First-principles data

Within PBE, NiGdSi3 (space group Cmmm, No. 65) is found to have an elastic shear modulus of 84 GPa and a modulus of elasticity of 204 GPa.

BiCsP2O7 (space group Cm, No. 8) was studied in r2SCAN, where its calculated band-gap energy equals 5.0 eV.

La2CoCrO6 (space group P21/c) was studied in HSE06, where its calculated smallest valence-to-conduction band separation at the same k-point equals 3.02 eV and its density equals 7.13 g cm⁻³.

Within r2SCAN, MoAgNaO4 (space group C2/m, No. 12) is found to have an elastic shear modulus of 19.2 GPa and a modulus of elasticity of 51 GPa.

BaCsBr3 (space group R3c, No. 161) was studied in HSEsol, where its calculated band-gap energy equals 5.7 eV.

CuKSe (space group I4/m, No. 87) was studied in r2SCAN, where its r2SCAN electronic dielectric constant equals 6.10.

Within r2SCAN, PtKAs (space group P21/c, No. 14) is found to have a volume per atom of 26 Å³ per atom.

TiMnO4 (space group P-421m, No. 113) (element: H) was studied in r²SCAN+U, where its average binding energy Eb of H in the voids of the host lattice equals 1.12 eV/atom, its ΔV/V0 on H insertion equals 6.0 %, its hydrogen uptake in atoms per formula unit equals 0.5, its ΔE vs. competing phases (H-filled host) equals 31 meV per atom and its average binding energy of inserted H equals 1.12 eV.

Within HSE06, rhombohedral YOF (space group R-3m) is found to have a net spin moment of 0.0 Bohr magnetons per atom.

Within r2SCAN, PtCdF6 (space group R-3, No. 148) is found to have a volume per atom of 14 Å³ per atom. In the lab, it shows a volume of 13.82 Å³/atom (diffraction).

Within r²SCAN+D4, LuOHBr2 (space group P-1, No. 2) is found to have a volume per atom of 23 Å³ per atom.

Within the learned potential PET-MAD, at its own relaxed structure and not DFT's, CuBiSe2 (space group Pmc21, No. 26) is found to have an equilibrium volume predicted by a machine-learned interatomic potential of 26.16 Å³ per atom, a formation energy of the structure optimised solely with a machine-learnt potential of -0.252 eV/atom and an energy above the hull after geometry optimization with a machine-learning force field alone of 81 meV per atom.

Within r2SCAN, AgPd2Ca2 (space group Immm, No. 71) is found to have a density of 6.11 g cm⁻³, an energy relative to the most stable decomposition products of -47 meV per atom, a crystal binding energy relative to isolated atoms of 3.66 eV/atom and an electronic density of states at the Fermi level N(EF) of 0.30 per eV per atom.

Within r²SCAN+U, MnPbF6 (space group R-3, No. 148) is found to have a volume per atom of 15 Å³ per atom.

Within HSE06, SrCdC2O6 (space group R-3, No. 148) is found to have a calculated band-gap energy of 5.5 eV.

Within r²SCAN+U, SnMn2O6 (space group P42/mnm, No. 136) is found to have a formation energy per atom of -1.8 eV/atom.

SnPdNi4Lu12 (space group Immm, No. 71) was studied in r2SCAN, where its density equals 10.39 g cm⁻³, its crystal binding energy relative to isolated atoms equals 4.79 eV/atom and its electronic density of states at the Fermi level N(EF) equals 0.712 per eV per atom.

Within PBE, half-Heusler AlLiSi is found to have a net spin moment of 0.0 Bohr magnetons per atom.

Within r2SCAN, MnTiN2 (space group P2/c) is found to have a density of 5.42 g cm⁻³, an energy relative to the most stable decomposition products of 66 meV per atom, a crystal binding energy relative to isolated atoms of 5.57 eV/atom and an electronic density of states at the Fermi level N(EF) of 0.06 per eV per atom.

ordered Ag2Te0.5S0.5 (space group P21, No. 4) was studied in r²SCAN+rVV10, where its volume per atom equals 21 Å³ per atom.

Within r²SCAN+U, with Eu²⁺ and U = 5 eV, Eu2BS3Br (space group P21/m, No. 11) is found to have a position of the lowest unoccupied 4f level (r2SCAN+U) of 10.5 eV and a position of the highest occupied 4f level (r2SCAN+U) of 0.3 eV.

Ga8Co9Ge2 (space group R-3m, No. 166) was studied in r2SCAN, where its net spin moment equals 0.1 Bohr magnetons per atom.

Within r²SCAN+rVV10, NaAsSe2 (space group Cc) is found to have a formation energy per atom of -0.6 eV/atom.

Within r2SCAN, AlMgLiF6 (space group P2, No. 3) is found to have a density of 3.29 g cm⁻³, an energy relative to the most stable decomposition products of 15 meV per atom and a crystal binding energy relative to isolated atoms of 5.06 eV/atom.

Within r2SCAN, La8Ni4Ga4I3 (space group P-6m2) is found to have a density of 5.86 g cm⁻³, an energy relative to the most stable decomposition products of 32 meV per atom, a crystal binding energy relative to isolated atoms of 4.24 eV/atom and an electronic density of states at the Fermi level N(EF) of 0.60 per eV per atom.

Within r2SCAN, Co5Ca (space group P6/mmm, No. 191) is found to have a net spin moment of 1.4 Bohr magnetons per atom.

Mg2In2Te5 (space group P21) was studied in PBE, where its volume per atom equals 36 Å³ per atom.

Ba2PbHfO6 (space group Fm-3m) was studied in HSE06, where its volume per atom equals 15 Å³ per atom.

Within r2SCAN, GdNbPt6 (space group Fm-3m) is found to have a density of 17.91 g cm⁻³, an energy relative to the most stable decomposition products of 41 meV per atom, a crystal binding energy relative to isolated atoms of 6.39 eV/atom and an electronic density of states at the Fermi level N(EF) of 0.32 per eV per atom.

B2O3 (space group C2, No. 5) was studied in r2SCAN, where its volume per atom equals 17 Å³ per atom. When B2O3 (P3121) is measured, the volume is 9.05 Å³/atom (diffraction).

Within PBE, InNaS2 (space group R-3m, No. 166) is found to have a density of 3.88 g cm⁻³, an energy relative to the most stable decomposition products of 2 meV per atom and a crystal binding energy relative to isolated atoms of 3.26 eV/atom.

MgBa2B6O12 (space group R-3m, No. 166) was studied in r2SCAN, where its volume per atom equals 10 Å³ per atom. When MgBa2B6O12 (R-3) is measured, the volume is 11.57 Å³/atom (293 K, diffraction).